Simulation summary

Calculations on FeAg12Cd3 (Pmm2) with DFT (PBE) yield a ΔHf of 0.0 eV per atom.
Calculations on Al3P2Sb (P3m1) with r2SCAN meta-GGA (remark: doubtful: it includes the strain energy of another functional's geometry) yield a ΔHf of -0.5 eV per atom.
Calculations on Ta4CN (P312) with PW91 (remark: doubtful: it includes the strain energy of another functional's geometry) yield a ΔHf of -0.9 eV per atom.
With PBE+SOC, we obtain for zinc-blende SiGe (F-43m) a ΔHf of 0.0 eV per atom.
Calculations on Nb3AsP2 (Cm) (Cm order with 50% unlike pairs) with PET-MAD-S 1.6 (machine-learned potential) yield a ΔHf of -1.0 eV per atom.
Calculations on Cd7HgSe6Te2 (Amm2) with DFT (PBEsol) yield a ΔHf of -0.5 eV per atom.
Calculations on Ge2Bi2Te5 (Cm) with DFT-LDA yield a ΔHf of -0.1 eV per atom. As measured, Ge2Bi2Te5 (P-3m1) has a formation enthalpy of -210 kJ/mol (powder, 298 K, EMF of concentration cells).
With DFT-LDA, we obtain for CsYNi4As4 (C2/m) a ΔHf of -0.5 eV per atom.
With RPBE, we obtain for Ni6BSi2 (P-62m) (remark: doubtful: it includes the strain energy of another functional's geometry) a ΔHf of -0.4 eV per atom.
Calculations on tantalum phosphide (TaP) (P-6m2) with DFT (PBEsol) yield a ΔHf of -1.0 eV per atom.
With PW91, we obtain for Cs2PtAuH6 (Fm-3m) a ΔHf of -0.3 eV per atom.
Calculations on YScGaN3 (P3m1) with PW91 (remark: doubtful: it includes the strain energy of another functional's geometry) yield a ΔHf of -1.4 eV per atom.
Calculations on Cr7Zn6Ge2 (Fd-3m) with DFT (PBE) yield a ΔHf of 0.2 eV per atom.
With MACE-MPA-0 (machine-learned potential), we obtain for Ba2CaHf3O9 (Amm2) a ΔHf of -3.5 eV per atom.
Calculations on Sn5SeTe4 (C2/m) with revPBE yield a ΔHf of -0.3 eV per atom.
With DFT (PBE), we obtain for BaPb2Zr3O9 (Amm2) a ΔHf of -2.7 eV per atom.
Calculations on InBiGaAlSb4 (Aem2) with DFT (PBEsol) yield a ΔHf of 0.1 eV per atom.
With DFT-LDA, we obtain for K4TiCO6 (C2) (remark: doubtful: it includes the strain energy of another functional's geometry) a ΔHf of -2.2 eV per atom.
With DFT-LDA, we obtain for InAlN2 (P3m1) a ΔHf of -0.9 eV per atom.
With r2SCAN meta-GGA, we obtain for Ge2Sb2SeTe4 (Cm) a ΔHf of -0.1 eV per atom.
With DFT-LDA, we obtain for SnCdSeTe (R3m) a ΔHf of -0.4 eV per atom.
Calculations on hafnium ditelluride (HfTe2) (P-3m1) with DFT-LDA yield a ΔHf of -0.8 eV per atom.
With revPBE, we obtain for niobium phosphide (NbP) (Fm-3m) a ΔHf of -0.6 eV per atom.
Calculations on TlIn3N4 (P3m1) with PBE+SOC (remark: doubtful: it includes the strain energy of another functional's geometry) yield a ΔHf of 0.2 eV per atom.
Calculations on high-temperature clinoenstatite (MgSiO3) (C2/c) with DFT (PBE) yield a ΔHf of -2.8 eV per atom. When MgSiO3 (enstatite, Pbca) is measured, the formation enthalpy is -3.2107 eV/atom (298 K).
Calculations on SrSc2SnO6 (R32) with DFT (PBEsol) yield a ΔHf of -2.8 eV per atom.
Calculations on TlGaSeTe (R3m) with DFT-LDA yield a ΔHf of -0.2 eV per atom.
With vdW-DF-cx, we obtain for Li2PbSbBi (P4mm) a ΔHf of -0.1 eV per atom.
Calculations on In2GaAlO6 (P-6m2) with PBEsol+D3(BJ) (remark: doubtful: it includes the strain energy of another functional's geometry) yield a ΔHf of -2.1 eV per atom.
Calculations on tungsten diarsenide (WAs2) (P6222) with DFT-LDA yield a ΔHf of 0.3 eV per atom.
With DFT (PBEsol), we obtain for Al3PAs2 (Imm2) a ΔHf of -0.5 eV per atom.
With DFT (PBE), we obtain for GeSiO4 (I-4m2) a ΔHf of -2.0 eV per atom.